Task: estimate the DFT (LDA) result for Sn2NiAg5 in Pmm2 (at a pressure of 6 GPa).
Answer: atomic volume 15.9 Å3/atom

Task: estimate the SevenNet-l3i5 (machine-learned potential) result for CdZn2O3 in Imm2.
Answer: atomic volume 13.8 Å3/atom

Q: What does DFT-PBEsol give for ordered In0.5Ga0.5AlO3 in Cm ((010)-plane biaxial strain: +3%)?
A: The atomic volume is 11.3 Å3/atom.

Q: What does DFT-PBE give for ordered Mg0.25Cd0.25Zn0.5Se in Pm ((001)-plane biaxial strain: +1.6%)?
A: The atomic volume is 26.4 Å3/atom.

Measurements on TiO2 (P42/mnm) find a volume of 10.39 Å³/atom (300 K, diffraction).
Task: estimate the SevenNet-l3i5 (machine-learned potential) result for TiO2 in P3121.
Answer: atomic volume 20.2 Å3/atom

Task: estimate the DFT (LDA) result for Ta2HfC3 in Immm.
Answer: atomic volume 11.1 Å3/atom

Q: What does PBE+D3(BJ) give for InCuAsCl in R3m?
A: The atomic volume is 19.9 Å3/atom.

Q: What does DFT-PBEsol give for NbTiHf2N4 in R3m?
A: The atomic volume is 10.6 Å3/atom.